First-principles data

| Formula | Symmetry | System | Functional | Remark | Result | lab value |
|---|---|---|---|---|---|---|
| chromium phosphide (CrP) | #187 | sulfur replacing phosphorus (S<sub>P</sub>), x_S = 5.56% | PBEsol+DMFT | - | largest lasting magnetic moment of any d shell in the paramagnetic regime 0.199 μ_B; largest instantaneous d-shell magnetic moment 1.890 μ_B | - |
| PtPd4Bi | C2/m | - | PET-MAD-S 1.6 (machine-learned potential) | - | formation energy -0.18 eV per atom | - |
| Ca5MnP4 | Cm | neutral Ca vacancy (site 5 of 5), 30-atom cell | r²SCAN | not the ground state | mean outward displacement of first-shell atoms from the defect site 0.139 Å; largest displacement magnitude among host-lattice atoms 0.494 Å | - |
| Rb<sub>2</sub>TaSCl<sub>5</sub> | #107 | antimony replacing sulfur (Sb<sub>S</sub>), substitution level 1/4 | r²SCAN | doubtful: the run may have ended in a false, metastable or unconverged electronic or spin state | calculated largest spacing between adjacent energy levels near the Fermi level 1.167 eV; calculated ε(lowest unoccupied) − ε(highest occupied) 0.000 eV | - |
| SrCu<sub>2</sub>O<sub>3</sub> | #65 | carbon replacing oxygen (C<sub>O</sub>) (6-fold site), x_C = 16.7% | LDA | - | density of states N(E) averaged over approximately E<sub>F</sub> ± 0.4 eV 0.476 states/eV per atom | - |
| Mn<sub>2</sub>Fe<sub>3</sub>Ni<sub>3</sub> | #99 | neutral nickel vacancy (V<sub>Ni</sub>) (next to 4 Fe, 4 Mn and 4 Ni), 32-atom cell, chemical potentials of the pure elements | r2SCAN+rVV10 | doubtful: it includes the strain energy of another functional's geometry | ΔE<sub>f</sub> 2.30 eV | - |
| Sr<sub>8</sub>Te<sub>3</sub>SeH<sub>8</sub> | #12 | - | DD-RSH-CAM | - | calculated electronic band gap 2.83 eV | - |
| LaY5Al4 | P4/mmm | - | MACE-MPA-0 (machine-learned potential) | - | arithmetic mean of the Voigt and Reuss shear moduli 33.30 GPa; Hill-averaged Young's modulus 83.10 GPa; stiffness matrix element C11 85.68 GPa; stiffness matrix element C12 33.78 GPa; stiffness matrix element C13 45.38 GPa; stiffness matrix element C33 73.43 GPa | - |
| Ca<sub>5</sub>Ag<sub>4</sub>Zn | - | (101) slab, thickness ≈ 7 Å, indexed as {510} in the underlying cubic cell | r²SCAN | - | calculated electronic band gap 0.00 eV | - |
| (100) PtCu<sub>2</sub>Al surface | #119 | 5.6 Å thick film | PBEsol | - | WF 4.74 eV | - |
| Li<sub>2</sub>AgI<sub>3</sub> | #36 | - | PBEsol | - | effective mass of electrons 0.31 m_e | - |
| cesium carbonate (Cs<sub>2</sub>CO<sub>3</sub>) | #14 | neutral cesium vacancy (V<sub>Cs</sub>) (12-fold site), cell size N<sub>atoms</sub> = 24 | PBEsol | doubtful | net magnetic moment of the simulation cell (spin only) 1 μ_B | - |
| HgZn<sub>4</sub>S<sub>3</sub>Se<sub>2</sub> | #44 | neutral zinc vacancy (V<sub>Zn</sub>) (site 4 of 4), 30-atom cell, chemical potentials of the pure elements | r2SCAN+rVV10 | - | ΔE<sub>f</sub> 4.08 eV | - |
| (010) Pt<sub>3</sub>Pd<sub>2</sub>Ga surface | #12 | 12.5 Å thick film | r²SCAN | - | WF 5.02 eV | - |
| WMoS<sub>3</sub>Se | #12 | nanosheet, 2 layers thick | HSEsol | - | VBM depth below vacuum 6.05 eV | - |
| β-Al2TiO5 | Cmcm | - | r²SCAN | - | lattice constant a 3.596 Å; length of lattice vector b 9.348 Å; cell parameter along the c axis 9.665 Å; mass per unit volume 3.717 g/cm³; average nearest-neighbor distance 1.850 Å; average nearest-neighbor distance around Al (CN = 6) 1.916 Å | a = 3.6 Å (pseudobrookite, Cmcm setting, single-crystal X-ray diffraction, on the paper's own axes), density 3.7 g/cm³ |